Calculated properties

We ran DFT (r2SCAN) on RbLiSiF6 (P-31c) and found that its enthalpy of formation is -3.38 eV per atom.
When Cu2SnS3 (P1) is calculated with r2SCAN+rVV10, the magnetization M is 0.00 μ_B/atom.
We ran DFT (r2SCAN) on Na2ZnGeO4 (I-42m) and found that its magnetization M is 0.00 μ_B/atom.
When LiBa2AgAs2 (P-6m2) is calculated with r2SCAN+rVV10, the enthalpy of formation is -1.07 eV per atom.
When CsBa2LaS4 (Cmmm) is calculated with hybrid DFT (HSE06), the theoretical direct band gap is 3.10 eV.
We ran r2SCAN+rVV10 on ytterbium(III) oxide (R-3c) and found that its mean atomic volume is 13.6 A^3/atom. Measurements on Yb2O3 (Ia-3) find a volume of 14.18 Å³/atom (diffraction).
When CsLaSe2 (R-3m) is calculated with r2SCAN+rVV10, the bulk modulus is 36 GPa.
We ran hybrid DFT (HSE06) on KZnScTe3 (Cmcm) and found that its theoretical band gap is 1.76 eV.
When LaYGe3 (Cmcm) is calculated with DFT (r2SCAN), the magnetization M is 0.00 μ_B/atom.
We ran DFT (PBE) on YPdGa2 (Cmcm) and found that its magnetization M is 0.00 μ_B/atom.
We ran r2SCAN+U+rVV10 on Sr2MnWO6 (P21/c) and found that its magnetization M is 0.00 μ_B/atom.
When Fe5Sn (F-43m) is calculated with DFT (r2SCAN), the theoretical band gap is 0.00 eV.
When 2H-LiTaS2 (P63/mmc) is calculated with DFT (r2SCAN), the shear modulus G is 61 GPa and the elastic modulus (E) is 150 GPa.
We ran DFT (PBE) on Sc3Pt2 (R-3) (compare: structure) and found that its volume per atom (PBE) is 20.42 A^3/atom and its PBE formation energy is -1.034 eV per atom.
When CuCr3O8 (C2/m) is calculated with DFT (r2SCAN), the theoretical density is 4.10 g/cm3, the energy relative to the most stable decomposition products is 20 meV atom⁻¹ and the E_coh per atom is 4.88 eV per atom.
We ran r2SCAN+D4 on S4O7F8 (P1) and found that its mean atomic volume is 14.4 A^3/atom.
We ran DFT (PBE) on ZrGa (I41/amd) and found that its bulk modulus is 115 GPa.
We ran r2SCAN+rVV10 on TlPrHg2Te4 (P3m1) and found that its shear modulus G is 12.8 GPa and its elastic modulus (E) is 34.4 GPa.
When FeNi3Al2 (P-3m1) is calculated with DFT (r2SCAN), the mean atomic volume is 11.6 A^3/atom.
We ran DFT (PBE) on Ag3TaSe4 (I-42m) and found that its theoretical density is 6.20 g/cm3 and its E_coh per atom is 3.60 eV per atom.
When KInGe2O6 (C2/c) is calculated with DFT (r2SCAN), the theoretical band gap is 3.26 eV.
We ran DFT (r2SCAN) on CaV2O4 (P21/m) and found that its theoretical density is 4.16 g/cm3, its energy relative to the most stable decomposition products is -47 meV atom⁻¹ and its E_coh per atom is 6.12 eV per atom.
When LaAuSn (P63mc) is calculated with DFT (r2SCAN), the mean atomic volume is 26.4 A^3/atom.
When Tl2NiPdF6 (Fm-3m) is calculated with DFT (PBE), the magnetization M is 0.00 μ_B/atom.